Computed values

Formula & Symmetry & System & Functional & Result & lab value \\
\hline
triclinic TaI$_3$F$_6$ & No. 1 & - & r2SCAN+D4 & atomic volume 24.9 Å³ per atom & - \\
rhombohedral Bi$_2$TeS$_2$ & No. 166 & temperature: 300 & Boltzmann equation in PET-MAD (on a structure that the potential relaxed and DFT didn't) & MFP below which phonons contribute 50% of κ$_{lat}$ at 300 K (ML potential, BTE) 14.8 nm & - \\
tetragonal Lu-Mg-Ga compound LuMg$_2$Ga$_2$ & No. 139 & - & r²SCAN & formation enthalpy -0.35 eV atom⁻¹ & - \\
NbOBr2 & C2 & - & an independent-particle absorption spectrum (r2SCAN, shifted to HSE06's gap) & independent-particle electronic dielectric constant 5.69; independent-particle birefringence Δn in the long-wavelength limit 0.413; n(0) (IPA) 2.39; theoretical absorption onset offset E$_{onset}$ − E$_g$ 0.33 eV & - \\
trigonal Y$_2$NI$_2$ & No. 164 & - & r2SCAN+rVV10 & atomic volume 25.5 Å³ per atom & - \\
orthorhombic YScS$_2$I$_2$ & No. 25 & - & vdW-DF-cx & magnetic moment 0.00 μB/atom & - \\
marcasite-type OsAs$_2$ & - & - & r²SCAN & atomic volume 17.1 Å³ per atom & volume = 16.82 Å³/atom (diffraction) \\
rhombohedral MgBr$_2$ (magnesium bromide) & No. 166 & - & HSE & theoretical E$_{gap}$ 5.60 eV & MgBr2 (P-3m1): band gap = 8.2 eV \\